Computed values

Cs2Pd2CoS4 (space group Fmmm) by PBEsol -> cell volume per atom 25 A^3/atom
ScCuSe2 (space group P-421m) by HSE06 -> cell volume per atom 20 A^3/atom
LuTiSn (space group P4/nmm) by HISS -> cell volume per atom 23 A^3/atom
Cd3Mg3S2Se4 (space group P3m1) by vdW-DF3-opt1 -> cell volume per atom 26 A^3/atom
Pt3Au (space group P4/mmm) by EAM (force field) -> cell volume per atom 16 A^3/atom
BeHg4Se5 (space group I-4) by PET-OMat-S+D3(BJ) (machine-learned potential) -> cell volume per atom 26 A^3/atom
RbK2LaBr6 (space group R3), (0001) biaxial strain, ε = -0.5% by WC -> cell volume per atom 40 A^3/atom
GeSi4C4Sn (space group I-4), uniaxially strained by +0.75% along [001] by PBEsol -> cell volume per atom 13 A^3/atom
YVS4 (space group P-1), at 2 GPa by rVV10 -> cell volume per atom 23 A^3/atom
KNO3 (space group R3m) by optB86b-vdW (remark: doubtful: it relaxed to a cell whose proportions differ from the given one's by over 8%) -> cell volume per atom 15 A^3/atom; vs expt.: volume = 15.53 Å³/atom (298 K, diffraction)
CdBi2HfO6 (space group R3) by r2SCAN-L -> cell volume per atom 15 A^3/atom
Ti2SnN (space group R-3m) by r2SCAN -> cell volume per atom 15 A^3/atom
SrAuSb (space group P-6m2) by SevenNet-l3i5 (machine-learned potential) -> cell volume per atom 30 A^3/atom; vs expt.: SrAuSb (P63/mmc): volume = 27.40 Å³/atom (diffraction)
Pb5HgTe6 (space group C2/m) by SCAN+rVV10 -> cell volume per atom 33 A^3/atom
ScZn2 (space group P6/mmm), (0001) biaxial strain, ε = -1% by LDA -> cell volume per atom 16 A^3/atom
LuHfGe4 (space group Pm) by SevenNet-0 (machine-learned potential) -> cell volume per atom 19 A^3/atom
beta1-Cu3Al, (111) biaxial strain, ε = +2% by HSE06 -> cell volume per atom 13 A^3/atom
AuCuIn2S4 (space group I-4) by r2SCAN+D3(BJ) -> cell volume per atom 22 A^3/atom
Y2Co2SiGe (space group Imma) by optPBE-vdW -> cell volume per atom 18 A^3/atom
CuHg2InSe4 (space group I-4) by vdW-DF-C09 -> cell volume per atom 27 A^3/atom
SrOBr (space group C2/m), at 3 GPa by r2SCAN+D3(BJ) -> cell volume per atom 21 A^3/atom
Al4SbN3 (space group Cm) by r2SCAN -> cell volume per atom 15 A^3/atom
TaRuAl (space group Cmcm) by r2SCAN+SOC -> cell volume per atom 16 A^3/atom
NbVMo2 (space group Imm2) by r2SCAN+SOC -> cell volume per atom 16 A^3/atom
RhRu2Al3 (space group P4/mmm) by LDA -> cell volume per atom 13 A^3/atom
AgAlS2 (space group C2/c) by r2SCAN -> cell volume per atom 21 A^3/atom; vs expt.: AgAlS2 (P3m1): volume = 18.14 Å³/atom (diffraction)
CsRbK2CdAs2 (space group R3m) by HSE06 -> cell volume per atom 43 A^3/atom
NaHgSbO4 (space group I-4) by HSE12s (remark: doubtful: it relaxed to a cell whose proportions differ from the given one's by over 8%) -> cell volume per atom 19 A^3/atom
Lu2O2Te (space group P-3m1), (10-10) biaxial strain, ε = -1% by PET-OMat-S (machine-learned potential) -> cell volume per atom 18 A^3/atom
Ge4Si3C (space group P3m1) by r2SCAN -> cell volume per atom 19 A^3/atom
ScFePt2 (space group C2/m) by PBEsol -> cell volume per atom 15 A^3/atom
Ag2Te2Se (space group C2/m) by r2SCAN -> cell volume per atom 26 A^3/atom